Simulation summary

Formula, Space group, System, Theory, Remark, Result, expt.
W3VS4Se4, P-6m2, -, SevenNet-0 (machine-learned potential), doubtful: it includes the strain energy of another functional's geometry, formation energy -0.7 eV/atom, -
Bi2TiZr2Mg, Immm, (001)-plane biaxial strain: +2%, DFT (PBE), -, calculated band gap 0.0 eV, -
BiCuSe2, P3m1, -, SevenNet-l3i5 (machine-learned potential), -, volume 28 Å³/atom, -
1T-SnSSe, -, -, PBE+D3(BJ), -, lowest optical phonon at the zone centre (negative if imaginary) 143.7 cm⁻¹, -
Ti2LaNaO6, Fm-3m, pressurized to 1.5 GPa, SevenNet-0 (machine-learned potential), -, volume 12 Å³/atom, -
Sc3AlN4, R-3m, +2% uniaxial strain along [11-20], DFT (PBEsol), -, volume 11 Å³/atom, -
zinc-blende CdTe, F-43m, (110)-plane biaxial strain: +1%, GW (G0W0@PBE), -, calculated band gap 1.3 eV, "unstrained CdTe (cubic, F-43m): band gap = 1.44 eV (direct)"
CdGe2I6, P-3m1, "[11-20], [1-100] shear strain component = +2.25%", DFT-LDA, -, hole mass (harmonic mean over directions) 0.925 m_e; energy relative to the unstrained cell 0.852 meV/atom; shear stress 0.359 GPa, -
PbLaTi2O6, R32, -, PET-OMat-S (machine-learned potential), -, elastic constant C44 42.96 GPa, -
ω-Hf, -, -, PET-MAD-S 1.6 (machine-learned potential), -, bulk modulus 92 GPa, Hf (P63/mmc): bulk modulus = 109 GPa
AlIn2YN4, Pmm2, -, PET-OMat-S (machine-learned potential), without LO-TO splitting, highest zone-center phonon frequency 612 cm-1, -
Pt2NbSe6, C2/m, -, DFT-LDA, -, density of states within about 0.2 eV of the Fermi level 0.622 states/eV per atom, -
AuH4BiO4, P2/m, -, r2SCAN meta-GGA, -, calculated smallest direct gap 2.956 eV, -
In2GaSb3, I-4m2, -, DFT (PBE), -, formation energy -0.1 eV/atom, -
ordered MnSe0.5Te0.5, P3m1, -, LAK, not the ground state, largest spin moment on one atom 4.528 μB, -
ZnMgSiGeO6, R3, +0.5% [0001] uniaxial strain, RPBE, -, mean electron effective mass 0.32 m_e, -
In2NP, Pmc21, -, SevenNet-l3i5+D3(BJ) (machine-learned potential), -, volume 20 Å³/atom, -
HfO2, I4/m, -, DFT (PBEsol), doubtful, calculated smallest direct gap 4.435 eV, HfO2 (phase not stated): smallest direct gap = 5.9 eV
In7GaTe4Se4, Pm, +1% uniaxial strain along [100], PBE0@PBE, doubtful: a single step from semilocal orbitals may not be sound here, calculated band gap 1.1 eV, -
Hf2S2SeTe, -, "ultrathin sheet, +1.2% in-plane biaxial strain", DFT (PBE), doubtful: the gap is so narrow that the bands may be crossed or inverted, calculated smallest direct gap 0.166 eV, -
AlCo, P2_13, +1% [001] uniaxial strain, SevenNet-l3i5 (machine-learned potential), -, volume 12 Å³/atom, -
Nb2ScCsO7, P4/mmm, -, DFT (PBEsol), -, calculated smallest direct gap 1.428 eV, -
TlTh2, I4/mcm, -, r2SCAN meta-GGA, -, volume 31 Å³/atom, -
SnSi6C7, R3m, (0001)-plane biaxial strain: +1%, r2SCAN meta-GGA, -, volume 11 Å³/atom, -
GaScSb2, P3m1, -, GW (G0W0@PBE), -, calculated smallest direct gap 1.129 eV, -
AsSi2TaO8, I-4m2, -, HSE06@PBE, -, calculated smallest direct gap 3.655 eV, -
SrH4O3, Pmc2_1, "+1.6% equibiaxial strain in (100), other strain components zero", PBE+D3(BJ), -, "energy relative to the unstrained cell 0.899 meV/atom; mean in-plane stress, positive in tension 1.504 GPa", -
TaHfSi4, F222, -, DFT (PBE), -, lattice constant a 4.939 Å; lattice constant b 8.491 Å; lattice constant c 8.789 Å; density 8.502 g/cm³; mean distance to the nearest neighbour 2.595 Å; shortest distance from Si to its first shell of neighbours 2.568 Å, -
Al3PAsSb, P3m1, -, DFT (PBEsol), -, volume 24 Å³/atom, -
PdIrTi2Si4, Pm, -, PET-OMat-S (machine-learned potential), -, bulk modulus 154 GPa, -
Na, Im-3m, -, r2SCAN meta-GGA, -, density of states within about 0.2 eV of the Fermi level 0.444 states/eV per atom; mean Fermi velocity 11.15 10⁵ m/s, -
RuScGe, P-62m, -, rSCAN, -, formation energy -0.9 eV/atom, -